Calculated properties

TaV2SiC4 [P3m1], -2% biaxial strain in the (10-10) plane by r²SCAN+SOC => volume 11.5 Å³/atom
Ba3 O9 Sc4 [R-3, rhombohedral] by r²SCAN => volume 14.4 Å³/atom
ordered MgTe0.25S0.75 [Cm, monoclinic] by HSE06 => calculated band gap 2.80 eV
ordered Cd0.75Hg0.25S0.5Se0.5 [R3m, rhombohedral], ε_biax = +3% in the (10-10) plane, all other strains zero by GGA-PBEsol (remark: without LO-TO splitting) => top optical phonon 259 cm-1
Cu1 Ge2 Hf1 Pd1 [I-4m2, tetragonal] by GGA-PBEsol => volume 15.7 Å³/atom
Ba1 F4 Hg1 [P4/mmm, tetragonal] by r²SCAN => volume 16.9 Å³/atom
D019 AlZr3 by r²SCAN => density of states within about 0.2 eV of the Fermi level 0.810 states/eV per atom
BaMgB2O5 [C2] by PBEsol+D3(BJ) (remark: doubtful) => hole mass (harmonic mean over directions) 2.882 m_e
In2 O9 Y4 [Cm, monoclinic] by HSE06 (remark: doubtful: it includes the strain energy of another functional's geometry) => energy of mixing from Y2O3 and In2O3 in the C2/m structure 33.73 meV/atom
Au2 Ga2 La1 [I4/mmm, tetragonal] by SOGGA => bulk modulus 106 GPa
Al5 Ga1 N6 [P31m, trigonal] by LDA => volume 10.4 Å³/atom
In1 Tm2 [P6_3/mmc, hexagonal], at p = 4 GPa by r²SCAN => volume 26.1 Å³/atom; vs measured: In1 Tm2 (P63/mmc) at ambient pressure: volume = 26.58 Å³/atom (diffraction)
ordered Al0.5InGa0.5O3 [P-6m2, hexagonal] by GGA-PBEsol (remark: doubtful: two programs disagree under PBEsol) => mean lattice thermal conductivity at 300 K 20.21 W/(m K), lattice thermal conductivity across the c axis at 300 K 21.62 W/(m K), mean lattice thermal conductivity at 300 K with a single isotope of each element 20.28 W/(m K)
WPdPt [Cmcm] by HSEsol => volume 14.5 Å³/atom
HfCl4 [I-42m] by HSE06+D3 => volume 34.8 Å³/atom; vs measured: HfCl4 (P2/c): volume = 27.35 Å³/atom (diffraction)
AuCrSe2 [R3m] by r²SCAN+rVV10 => largest spin moment on one atom 3.032 μB
Be1 Cd2 Te6 Zn3 [P3m1, trigonal] by PET-OMat-S (machine-learned potential) => volume 30.6 Å³/atom
Ga1 La1 Zn1 [P4/nmm, tetragonal] by r²SCAN => density of states within about 0.2 eV of the Fermi level 0.661 states/eV per atom, Drude plasma energy (mean over directions) 3.400 eV, Drude plasma energy (in the basal plane) 3.933 eV, Drude plasma energy (along c) 1.935 eV, resistivity times mean free path, ρλ (mean over directions) 24.32 10⁻¹⁶ Ω m², resistivity times mean free path, ρλ (in the basal plane) 19.03 10⁻¹⁶ Ω m²
ordered SrZr0.5Ti0.5N2 [P4mm, tetragonal] by SevenNet-l3i5 (machine-learned potential) => bulk modulus 110 GPa
Be1 Te4 Zn3 [P-43m, cubic], (001) biaxial strain, ε = +3% by r²SCAN => static permittivity 10.4
Cu1 O1 Sc1 Te1 [P4/nmm, tetragonal] by PET-OMAD-S (machine-learned potential) => shear modulus (Hill average) 18.92 GPa, Young's modulus (Hill average) 52.95 GPa, elastic constant C11 143.8 GPa, elastic constant C12 69.21 GPa, elastic constant C13 60.47 GPa, elastic constant C33 122.9 GPa
F6 Ga1 In1 Mn1 [P312, trigonal], ε_biax = +3% in the (0001) plane, all other strains zero by PBEsol0 => calculated band gap 5.28 eV
white tin (Sn) by optB86b-vdW => resistivity times mean free path, ρλ (in the basal plane) 8.024 10⁻¹⁶ Ω m², resistivity times mean free path, ρλ (along c) 9.441 10⁻¹⁶ Ω m²
Ta5Rh [C2/m] by PET-OMat-S (machine-learned potential) (remark: without LO-TO splitting) => top optical phonon 182 cm-1